Calculations on a neutral W vacancy (V_W) (site 2 of 2) in W₃MoSi₈ in P2/m (24-atom cell, from the pure elements) with DFT-PBE yield an E_form of 3.02 eV.
Calculations on the (10-10) surface of PtTe2 in P-3m1 (3.5 Å film) with PBE+D3(BJ)-ATM yield an ionisation energy of 4.69 eV.
With DFT (LDA), we obtain for a (110)-oriented surface of Fe₂Ni in Cmme (4.6 Å film) (remark: doubtful: it includes the strain energy of another functional's geometry) a surface energy γ of 3.26 J/m2.
With PW91, we obtain for neutral interstitial O (Oᵢ) in Hf₃CN₂ in I4/mmm (30-atom cell) a mean density of states in a window of roughly ±0.4 eV centred on EF of 0.209 states/eV per atom.
Calculations on a (101̄1)-oriented surface of mitrofanovite Pt₃Te₄ (10.4 Å film) with PET-OMat-S (machine-learned potential) yield a surface energy γ of 0.64 J/m2.
With PET-OMat-S (machine-learned potential), we obtain for Y₂Ni₂Ge in Immm a lowest optical phonon frequency at Γ (imaginary shown as negative) of 117.6 cm^-1.
With PBE+D3(BJ), we obtain for a P-on-Se substitution (P_Se) (site 1 of 4) in WMoS₂Se₂ in P3m1 (1 in 12) a substitution energy of 1.19 eV.
With SevenNet-l3i5 (machine-learned potential), we obtain for vacancy-ordered double perovskite Rb2TeCl6 in Fm-3m a ΔEf of -1.33 eV/atom. When Rb2TeCl6 (Fm-3m) is measured, the formation enthalpy is -1231 kJ/mol (powder, 298 K, solution calorimetry in hydrochloric acid).
Calculations on GaAlO₃ in R32 with DFT-PBE yield a low-frequency dielectric constant of 13.6.
Calculations on the (10-10) surface of TaN in P-62m (16.5 Å film) with DFT-PBE (remark: doubtful: it includes the strain energy of another functional's geometry) yield a surface energy γ of 2.71 J/m2.
With DFT (r2SCAN), we obtain for a (110)-oriented surface of chalcopyrite CuInTe₂ (6.7 Å film) an ionisation energy of 4.99 eV.
Calculations on Bi₄PO₄Cl in C2/m with DFT-PBE yield a ΔEf of -0.90 eV/atom.
With DFT-PBEsol, we obtain for a thin (110)-oriented layer of BN (about 8 Å thick) an a-axis lattice constant of 2.555 Å, a lattice parameter b of 3.613 Å, a ⟨dNN⟩ of 1.511 Å and a vertical height h between the lowest and highest atoms of 6.359 Å.
Calculations on a H-on-N substitution (H_N) in rock-salt ZrN (1 in 16) with DFT-PBEsol yield a mean density of states in a window of roughly ±0.4 eV centred on EF of 0.325 states/eV per atom.
Calculations on neutral interstitial Xe (Xeᵢ) in wurtzite CdO (36-atom cell) with hybrid DFT (HSE06) yield a computed maximum bandgap in the neighbourhood of the Fermi energy of 0.753 eV and a computed gap between the highest occupied and lowest unoccupied levels of 0.753 eV. In the lab, undoped CdO (rock-salt, Fm-3m) shows a band gap of 0.8 eV (298 K, indirect).
Calculations on VCoSi in F4̄3m with DFT-PBEsol yield a computed band gap Eg of 0.55 eV.
Calculations on a (101)-oriented surface of SrCo₂As₂ in I4/mmm (3.7 Å film) with MACE-MPA-0 (machine-learned potential) yield a surface energy γ of 0.99 J/m2.
With DFT (LDA), we obtain for a neutral Ga-on-In antisite in InGa3TeSe3 in P3m1 (under -0.75% of biaxial strain in the (0001) plane (on the ordered crystal's own axes), 32-atom cell, from the pure elements) (remark: doubtful: it includes the strain energy of another functional's geometry) an E_form of -0.15 eV.
With r2SCAN+SOC, we obtain for a Ta-on-Zr substitution (Ta_Zr) in HfZrN in Pmn2₁ (1 in 8) (remark: doubtful: it includes the strain energy of another functional's geometry) a substitution energy of 0.64 eV.
Calculations on SnPtS₂Se₂ in P2/m with MACE-MPA-0+D3(BJ) (machine-learned potential) yield a bulk modulus K of 54 GPa.
Calculations on a (110) film of MgSiN2 (about 10 Å thick (on the ordered crystal's own axes), with Ge for the outermost Mg) with DFT-PBEsol yield a ⟨dNN⟩ of 1.792 Å, a vertical height h between the lowest and highest atoms of 8.760 Å and a first-neighbor distance from a substitutional site to the film's host atoms of 1.933 Å.
With DFT-PBE, we obtain for the (100) surface of Hf2Zr2AuCu in C2/m (16.9 Å film) a mean density of states in a window of roughly ±0.2 eV centred on EF of 1.099 states/eV per atom.
With vdW-DF-C09, we obtain for a nanosheet of Hf₂ZrTiS₈ in P2/m (3 layers) an ionisation energy of 6.19 eV.
Calculations on neutral antisite Se on the Ni sublattice (Se_Ni) in NiAsSe in P2₁3 (24-atom cell) with DFT-PBE yield an average outward breathing displacement of the defect's nearest neighbours of 0.221 Å and a displacement d_max of the most displaced host atom of 0.244 Å.
Calculations on a (112̄0)-oriented surface of Pb₃Sn₂S₄Se in R3m (4.2 Å film) with WC (remark: doubtful: it includes the strain energy of another functional's geometry) yield a surface energy γ of 0.31 J/m2.
With DFT-PBEsol, we obtain for the (010) surface of Ti2HfCN2 in Imm2 (8.7 Å film) a mean density of states in a window of roughly ±0.2 eV centred on EF of 0.284 states/eV per atom.
Calculations on a neutral C interstitial in HfZrCN in R3m (28-atom cell) with DFT-PBEsol yield a mean density of states in a window of roughly ±0.4 eV centred on EF of 0.238 states/eV per atom.
With WC, we obtain for a neutral Al vacancy (V_Al) (next to 1 As and 3 Bi) in GaAl₃As₃Bi in R3m (32-atom cell) (remark: doubtful: the moment doesn't fit the electron count, so bands are partly filled on this k-mesh) a cell spin magnetic moment of 0.877 μ_B and a maximum local spin moment of 0.162 μ_B.
Calculations on an As-on-O substitution (As_O) (site 1 of 2) in ScAlO₃ perovskite in Pnma (8.33% As) with PBE0 yield a computed gap between the highest occupied and lowest unoccupied levels of 0.000 eV.
Calculations on NiAs-type ZrTe in P6₃/mmc with DFT-PBEsol yield a volume of 23.2 Å3/atom. Experimentally, it has a volume of 22.49 Å³/atom (diffraction).
Calculations on a (11-20) film of TaC (about 8 Å thick, with V for the outermost Ta) with AM05 yield a computed band gap Eg of 0.00 eV.
Calculations on a nanosheet of In₂SeS in R3m (4 layers) with DFT (LDA) (remark: doubtful) yield an ionisation energy of 5.34 eV.